[r2SCAN] orthorhombic ZrTaV₄ (Pmma), 2 + 2 superlattice (remark: doubtful: this method may have relaxed the cell to another structure than the given one): bulk modulus B = 166 GPa
[PET-OMat-S (machine-learned potential)] rhombohedral Pt₂Mg₃Ag₃ (R3̄m), 1 + 1 superlattice: bulk modulus B = 95 GPa
[PET-OMat-S (machine-learned potential)] orthorhombic TiMnV₄Mo₂ (Pmmm), 1 + 1 superlattice: bulk modulus B = 186 GPa
[PET-OMat-S (machine-learned potential)] hexagonal CrCoSi (P6₃/mmc): bulk modulus B = 192 GPa
[WC] rock-salt lead monoselenide: bulk modulus B = 57 GPa; vs experimental value: bulk modulus 47.9 GPa (rock salt, 298 K, high-pressure neutron powder diffraction)
[PBEsol] orthorhombic nickel digermanide (NiGe₂) (Pnnm): bulk modulus B = 123 GPa
[WC] rhombohedral AgInSeS (R3m), 1 + 1 superlattice: bulk modulus B = 78 GPa
[HSE06] Heusler FeCo₂Ge (Fm3̄m): bulk modulus B = 197 GPa
[MACE-MPA-0 (machine-learned potential)] tetragonal NdPt₂SiGe (I4mm), 1 + 1 superlattice: bulk modulus B = 112 GPa
[SevenNet-l3i5+D3(BJ) (machine-learned potential)] rhombohedral InGaSe₃ (R3m): bulk modulus B = 34 GPa
[MACE-MPA-0 (machine-learned potential)] orthorhombic Co₂Ni₂SnSi (Pmc2₁), 1 + 1 superlattice: bulk modulus B = 166 GPa
[r2SCAN] AlB2-type yttrium diboride (P6/mmm): bulk modulus B = 167 GPa
[PET-MAD-S 1.6 (machine-learned potential)] Sc2ZnSe (Cmcm): bulk modulus B = 74 GPa
[PBEsol] A-type yttrium sesquioxide: bulk modulus B = 151 GPa; vs experimental value: Y2O3 (cubic, Ia-3): bulk modulus 150 GPa
[PBEsol] tetragonal Ti₂Pt (I4/mmm): bulk modulus B = 177 GPa
[PET-MAD-S 1.6 (machine-learned potential)] orthorhombic Au₃Sn (Imm2): bulk modulus B = 93 GPa
[SevenNet-0 (machine-learned potential)] hexagonal K₂ScInO₄ (P6̄m2), 2 + 2 superlattice: bulk modulus B = 91 GPa
[r2SCAN] tetragonal germanium disulphide (GeS₂) (I4̄2d): bulk modulus B = 24 GPa; vs experimental value: GeS2 (amorphous): bulk modulus 13.5 GPa
[WC] tetragonal copper monoxide (CuO) (P4₂/mmc): bulk modulus B = 170 GPa
[EAM (force field)] monoclinic MoPt₂Pd₂ (C2/m): bulk modulus B = 215 GPa
[MACE-MPA-0 (machine-learned potential)] hexagonal TiNiIn (P6₃/mmc): bulk modulus B = 126 GPa
[PET-OMat-S (machine-learned potential)] hexagonal TaRuSi (P6̄m2): bulk modulus B = 223 GPa
[SevenNet-l3i5 (machine-learned potential)] tetragonal SrRhO (P4₂/mmc) (remark: doubtful: it relaxed to a cell whose proportions differ from the given one's by over 8%): bulk modulus B = 76 GPa
[PET-OMat-S (machine-learned potential)] tetragonal Zr₈Cu₂AsP (P4/m), 2 + 2 superlattice: bulk modulus B = 113 GPa